Simulation summary

Compound  Space group  Case  Functional  Atomic volume [Å³ per atom]  measured
hexagonal AlAgO₂  P6₃/mmc  +1% [0001] uniaxial strain  PBEsol+D3(BJ)  11  unstrained AlAgO2 (P63/mmc): volume = 11.09 Å³/atom (diffraction)
Zn2Hg2SSeTe2  Fmm2  -  DFT-r2SCAN  28  -
ScInAl2N4  P-4m2  +0.8% biaxial strain in the (001) plane  vdW-DF-cx  13  -
trigonal TaSnTiSe₆  P3m1  -  r2SCAN+rVV10  24  -